Computed values

MoC (Cmcm) was studied in DFT (r2SCAN), where its volume equals 11 Å³/atom.
Within optB88-vdW, Ti2TaMoC4 (P2/m) is found to have a volume of 11 Å³/atom.
Within hybrid DFT (HSE06), ZrTi3Si4 (Cm) (-2% uniaxial strain along [100]) is found to have a volume of 15 Å³/atom.
Within DFT (r2SCAN), La3GaO (Pm-3m, no. 221) is found to have a volume of 25 Å³/atom.
sodium iodate (R3c, no. 161) was studied in PET-OMAD-S (machine-learned potential), where its volume equals 15 Å³/atom. Experimentally, NaIO3 (Pna21) has a volume of 14.94 Å³/atom (diffraction).
Au4CuSi (Cmmm, no. 65) was studied in DFT (PBEsol), where its volume equals 16 Å³/atom.
Within PET-OMat-S (machine-learned potential), ordered In0.2Ga0.6Al0.2N (R3m, no. 160) (biaxially strained by +1.6% in the (0001) plane) is found to have a volume of 13 Å³/atom.
TaRuRhGa (F-43m, no. 216) was studied in TPSS, where its volume equals 15 Å³/atom.
Ag2MnGeS4 (I-4, no. 82) was studied in DFT (PBEsol), where its volume equals 21 Å³/atom.
Within DFT (PBEsol), Cs2HfCl2I4 (C2/m, no. 12) is found to have a volume of 39 Å³/atom.
6H-SiC (P63mc) (+0.5% biaxial strain in the (10-10) plane) was studied in PET-MAD-S 1.6 (machine-learned potential), where its volume equals 10 Å³/atom. As measured, unstrained SiC (6-layer polytype, P63mc) has a volume of 10.36 Å³/atom (diffraction).
La3Te2S (P-3m1, no. 164) (P = 4 GPa) was studied in r²SCAN+SOC, where its volume equals 29 Å³/atom.
α-cristobalite silicon dioxide (biaxially strained by +1% in the (001) plane) was studied in DFT (r2SCAN), where its volume equals 15 Å³/atom. As measured, unstrained SiO2 (P41212) has a volume of 14.40 Å³/atom (338 K, diffraction).
MgMnCo4Au2N2 (I4/mmm, no. 139) was studied in hybrid DFT (HSE06), where its volume equals 12 Å³/atom.
Ti2W2N3 (I4/mmm, no. 139) was studied in r²SCAN+SOC, where its volume equals 11 Å³/atom.
Within DFT (r2SCAN), nickel disilicide (Fm-3m, no. 225) is found to have a volume of 13 Å³/atom. Measurements on it find a volume of 13.17 Å³/atom (diffraction).
Within DFT (LDA), GeBi2Se4 (R-3m) (at 1.5 GPa) is found to have a volume of 25 Å³/atom.
Within hybrid DFT (HSE06), rock-salt TaC (Fm-3m) is found to have a volume of 11 Å³/atom. Measurements on it find a volume of 11.04 Å³/atom (diffraction).
SrMg2TeO6 (R-3) (at 10 GPa) was studied in PET-OMat-S+D3(BJ) (machine-learned potential), where its volume equals 12 Å³/atom.
Within TPSSh, CaAlAsO (P63mc, no. 186) is found to have a volume of 19 Å³/atom.
Within DFT (PBEsol), ordered Ag2Si0.5Ge0.5S3 (Cm, no. 8) is found to have a volume of 21 Å³/atom.
HfCo2Ga (Fm-3m) (-1% uniaxial strain along [111]) was studied in AM05, where its volume equals 13 Å³/atom.
BaCaSb (P4/nmm, no. 129) was studied in WC, where its volume equals 36 Å³/atom.
HfIr (P4/mmm, no. 123) was studied in hybrid DFT (HSE06), where its volume equals 17 Å³/atom.
SnZn3SSe3 (Pmm2, no. 25) was studied in PET-MAD-S 1.6 (machine-learned potential), where its volume equals 25 Å³/atom.
rutile WO2 (P42/mnm) (-1% biaxial strain in the (100) plane) was studied in TM, where its volume equals 11 Å³/atom. Measurements on unstrained WO2 (P21/c) find a volume of 11.09 Å³/atom (diffraction).
TiRh4Zn2Al (P4/mmm, no. 123) was studied in DFT (PBEsol), where its volume equals 13 Å³/atom.
CsRbTe (P4/nmm, no. 129) (biaxially strained by -3% in the (001) plane) was studied in PET-MAD-S 1.6 (machine-learned potential), where its volume equals 53 Å³/atom.
Within DFT (r2SCAN), MgZrFe4 (F-43m, no. 216) is found to have a volume of 14 Å³/atom.
Ba4TeSI2 (P2/m, no. 10) was studied in hybrid DFT (HSE06), where its volume equals 40 Å³/atom.
NbZrCN (R3m, no. 160) was studied in r²SCAN+SOC, where its volume equals 12 Å³/atom.
Rb2TeF4Br2 (I4/mmm, no. 139) was studied in DFT (PBEsol), where its volume equals 28 Å³/atom.